First-principles data

When In3Al2P4Sb [Cm] is calculated with PBEsol, the volume per atom is 25 Å³/atom.
We ran PBE on Ca2Cr15Ga2 [R-3m] and found that its volume per atom is 14 Å³/atom.
When orthorhombic ZrSi2O6 [C222, No. 21] is calculated with PBE, the volume per atom is 18 Å³/atom.
We ran PBEsol on NbH [I4/mmm] (-0.75% biaxial strain in the (001) plane) and found that its volume per atom is 10 Å³/atom.
We ran GFN1-xTB (tight binding) on orthorhombic Ti-W compound TiW7 [Cmmm, No. 65] and found that its volume per atom is 17 Å³/atom.
When tetragonal cobalt iridium palladium silicide Co2IrPd2Si5 [P4mm, No. 99] (under an applied pressure of 9 GPa) is calculated with r2SCAN, the volume per atom is 12 Å³/atom.
When orthorhombic Ag-Cu-Sn compound Ag2CuSn [Pmn2_1, No. 31] (under an applied pressure of 12 GPa) is calculated with PBEsol, the volume per atom is 15 Å³/atom.
When ScAl3O6 [R3] (+1.2% uniaxial strain along [0001]) is calculated with MACE-MPA-0 (machine-learned potential), the volume per atom is 10 Å³/atom.
We ran GFN1-xTB (tight binding) on monoclinic Ge5Si3 [Cm, No. 8] and found that its volume per atom is 23 Å³/atom.
We ran optB88-vdW on Ta2O5 [I4/mmm] and found that its volume per atom is 19 Å³/atom. When Ta2O5 (Pmmm) is measured, the volume is 12.73 Å³/atom (diffraction).
We ran AM05 on D019 GaTi3 [P6_3/mmc, No. 194] (-1.5% axial strain in the [11-20] direction) and found that its volume per atom is 16 Å³/atom. In the lab, unstrained GaTi3 (P63/mmc) shows a volume of 16.54 Å³/atom (diffraction).
We ran PBE on trigonal Li-Mg compound Li3Mg5 [P3m1, No. 156] and found that its volume per atom is 22 Å³/atom.